{"compound": "Co7Ni", "space_group": "Pmm2", "system": "ε_biax = +1.5% in the (001) plane", "method": "PBEsol", "cell volume per atom [A^3/atom]": 11}
{"compound": "C2MoTaV", "space_group": "R3m", "system": "ε_[1-100] = +1.5%, uniaxial", "method": "PET-OMat-S (machine-learned potential)", "cell volume per atom [A^3/atom]": 12}
{"compound": "NiPS3", "space_group": "C2/m", "system": "+3% biaxial strain in the (001) plane", "method": "PBE+D3(BJ)", "lattice parameter a [Å]": 5.919, "cell parameter along the b axis [Å]": 10.26, "cell parameter along the c axis [Å]": 6.388, "ρ [g/cc]": 3.341, "⟨d_NN⟩ [Å]": 2.136, "distance from phosphorus to the closest atom in its first coordination shell [Å]": 2.058, "experiment": "NiPS3 (monoclinic layered, C2/m): a = 5.815, b = 10.087, c = 6.627 Å (powder XRD, on the paper's own axes)"}
{"compound": "F2HLi", "space_group": "R-3m", "system": "ε_biax = +1% in the (0001) plane", "method": "SCAN", "cell volume per atom [A^3/atom]": 8}
{"compound": "Ba3Nb2O9Sn", "space_group": "P4/mmm", "method": "PBEsol", "density of states within about 0.4 eV of the Fermi energy [states/eV per atom]": 0.193}
{"compound": "niobium carbide", "space_group": "P-6m2", "system": "using the NbN cell parameters", "method": "PBE+rVV10L", "density of states within about 0.2 eV of the Fermi energy [states/eV per atom]": 0.736, "⟨v_F⟩ [10⁵ m/s]": 4.026}
{"compound": "ordered GeS0.5Se0.5", "space_group": "Pmn2_1", "method": "rev-vdW-DF2", "cell volume per atom [A^3/atom]": 22}
{"compound": "B3InP4", "space_group": "P-43m", "method": "PET-MAD-S 1.6 (machine-learned potential)", "empirically estimated Vickers hardness [GPa]": 11.53, "speed of sound (longitudinal, polycrystalline) [km/s]": 7.832, "polycrystalline shear wave velocity [km/s]": 4.494, "θ_D from elastic constants [K]": 604.0}
{"compound": "Ag2Ni3Sn2", "space_group": "C2/m", "system": "ε_[010] = +0.75%, uniaxial", "method": "rSCAN", "cell volume per atom [A^3/atom]": 17}
{"compound": "TaNb2P3", "space_group": "Cm", "system": "+4.5% shear strain between [001] and [010]", "method": "PET-OMat-S (machine-learned potential)", "elastic strain energy [meV/atom]": 18.26, "shear stress [GPa]": 7.971}
{"compound": "ordered In0.75Ga0.25Se", "space_group": "P3m1", "system": "ε_[0001] = +1%, uniaxial", "method": "PBE+D3(BJ)", "harmonic mean of the directional hole effective masses [m0]": 0.145}
{"compound": "zinc selenide", "space_group": "P4_2/mnm", "method": "PET-OMat-S (machine-learned potential)", "bulk modulus K [GPa]": 52, "experiment": "ZnSe (F-43m): bulk modulus 62.4 GPa"}